First-principles data

CuInF6 (R-3) by r²SCAN → volume 12.5 Å3/atom
BaCo3O6 (C2/m) by r2SCAN+U → volume 12.7 Å3/atom
Sc4ZrN5 (Immm) by r²SCAN → volume 11.5 Å3/atom
BiTaO4 (bismuth tantalate) (Pnc2) by r²SCAN → volume 13.7 Å3/atom [lab value: BiTaO4 (Pnna): volume 13.72 Å³/atom (diffraction)]
Mn2VO3(PO4) (Cm) by r2SCAN+U → volume 12.1 Å3/atom
MgHgO2 (R-3m) by r²SCAN → volume 13.3 Å3/atom
Zn3(BO3)(PO4) (zinc borate phosphate) (Cm) by r²SCAN → volume 10.9 Å3/atom [lab value: volume 10.90 Å³/atom (diffraction)]
YMgCuP2 (P3m1) by r²SCAN → volume 18.9 Å3/atom
BaCa(BO3)F (barium calcium fluoroborate) (Cm) by r²SCAN → volume 14.7 Å3/atom
La3ScO6 (R-3) by r²SCAN → volume 16.5 Å3/atom
Bi2MgTiO6 (bismuth magnesium titanate) (R3) by r²SCAN → volume 12.6 Å3/atom
Cu2HgSiSeS3 (Cm) by r²SCAN → volume 20.0 Å3/atom